Simulation summary

| formula | symmetry | case | observed | method | remark | result |
|---|---|---|---|---|---|---|
| CrCo$_{2}$Ge | P4/mmm, no. 123 | - | - | WC | - | density of states within about 0.2 eV of the Fermi energy 0.494 states/eV per atom; mean Fermi velocity ⟨v$_{F}$⟩ 2.469 10⁵ m/s; degree of spin polarisation around E$_{F}$ 93.70 %; largest local spin magnetic moment μ$_{spin}$ 1.991 μB |
| La$_{2}$NiSnO$_{6}$ | P4/mmm, no. 123 | at 6 gigapascals | - | LAK | - | total magnetic moment per atom 0.20 μ_B/atom |
| Cs2MgCoAg2S4 | C222 | - | - | DFT (PBEsol) | - | E$_{f}$ -0.75 eV atom⁻¹ |
| Sr2AuGa | R3m | - | - | PET-OMat-S (machine-learned potential) | - | stiffness matrix element C44 7.23 GPa; polycrystalline Poisson's ratio ν (Hill average) 0.223; isotropic aggregate V$_{P}$ 2.283 km s⁻¹; polycrystalline shear wave velocity 1.363 km s⁻¹; θ$_{D}$ from elastic constants 136.0 K |
| PbGe$_{9}$ | I$\bar{4}$m2, no. 119 | - | - | DFT-LDA | - | computed energy band gap 0.00 eV |
| PuGe$_{3}$ | Pm$\bar{3}$m, no. 221 | - | - | PBEsol+SOC | not the ground state | computed energy band gap 0.00 eV |
| CuSnBiSb | Pm, no. 6 | - | - | r2SCAN meta-GGA | - | density of states within about 0.2 eV of the Fermi energy 0.334 states/eV per atom |
| WTiO$_{4}$ | I4$_{1}$md, no. 109 | ε$_{biax}$ = +0.8% in the (001) plane | - | r2SCAN meta-GGA | - | unit-cell parameter a 6.778 Å; lattice constant c 5.757 Å; mass per unit volume 7.426 g/cm³; average nearest-neighbor distance ⟨d$_{NN}$⟩ 1.973 Å; minimum distance from Ti to its nearest neighbors 1.972 Å; maximum first-shell bond length around titanium 2.092 Å |
| InGa$_{3}$Al$_{3}$As$_{7}$ | R3m, no. 160 | - | - | GFN1-xTB (tight binding) | - | mean atomic volume 23.2 Å3/atom |
| SnIBr$_{2}$ | C2/m, no. 12 | - | - | CAM-B3LYP | - | computed energy band gap 5.49 eV |
| Ru$_{3}$PtAl$_{4}$ | R$\bar{3}$m, no. 166 | - | - | RPA@r²SCAN | - | E$_{f}$ -0.84 eV atom⁻¹ |
| C$_{8}$H$_{6}$N$_{2}$O$_{2}$Se$_{4}$ | P$\bar{1}$, no. 2 | ε$_{biax}$ = +1.6% in the (100) plane | - | rVV10 | - | hole effective mass m$_{h}$* harmonically averaged over directions 0.457 m_0; strain-induced change in total energy 0.171 meV/atom; mean in-plane stress (negative in compression) 0.115 GPa |
| C$_{6}$H$_{8}$N$_{2}$O$_{2}$ | P2$_{1}$/c, no. 14 | at 1 gigapascals | C6H8N2O2 (P21/c) at ambient pressure: volume = 9.13 Å³/atom (100 K, diffraction) | r²SCAN+D3(BJ) | - | mean atomic volume 8.0 Å3/atom |
| LaSO | Cmce, no. 64 | [100], [001] shear strain component = +3.6% | LaSO (Cmce): optical gap = 2.56 eV (the onset of absorption within the sulphur pairs, at an unstated temperature, by diffuse reflectance, on a powder) | B3PW91 | - | computed energy band gap 2.96 eV |
| Pd$_{5}$Cu | Cmmm, no. 65 | ε$_{biax}$ = +1.5% in the (001) plane | - | r2SCAN meta-GGA | - | mean atomic volume 14.6 Å3/atom |
| ordered Hf$_{0.75}$Zr$_{0.25}$O$_{2}$ | Cm, no. 8 | - | - | HSE06 hybrid DFT | - | computed energy band gap 4.83 eV |
| CoNi$_{5}$ | P2/m, no. 10 | ε$_{biax}$ = +0.5% in the (100) plane | - | SevenNet-l3i5 (machine-learned potential) | - | mean atomic volume 10.8 Å3/atom |
| YPdAu$_{4}$ | R3m, no. 160 | - | - | SevenNet-0 (machine-learned potential) | without LO-TO splitting | highest Γ-point phonon frequency 230 cm^-1 |
| VFe$_{8}$ | I4/mmm, no. 139 | - | - | r2SCAN meta-GGA | doubtful | total magnetic moment per atom 1.92 μ_B/atom |
| Na$_{2}$Ba$_{2}$UO$_{2}$S$_{4}$ | P$\bar{1}$, no. 2 | ε$_{biax}$ = +4.5% in the (001) plane | unstrained Na2Ba2UO2S4 (P-1): volume = 22.92 Å³/atom (100 K, diffraction) | r2SCAN meta-GGA | - | mean atomic volume 24.6 Å3/atom |
| BaCaNb2O6 | P4/mmm | - | - | v2-sregTM | - | density of states within about 0.2 eV of the Fermi energy 0.259 states/eV per atom |
| ordered Hf$_{0.25}$Zr$_{0.75}$CoPtIn | P$\bar{4}$3m, no. 215 | - | - | PBEsol+DMFT | - | largest lasting magnetic moment of any d shell in the paramagnetic regime 1.496 μB; largest unscreened (instantaneous) d-shell local moment 1.775 μB |
| ZrMoN$_{2}$ | R$\bar{3}$m, no. 166 | - | - | DFT (PBEsol) | - | E$_{f}$ -1.14 eV atom⁻¹ |
| A15 Mo$_{3}$Al | - | ε$_{biax}$ = +2.25% in the (111) plane | - | MGGAC | doubtful: the average over energy may be far from the value at the Fermi level itself, and can even change the other way | density of states within about 0.2 eV of the Fermi energy 0.477 states/eV per atom |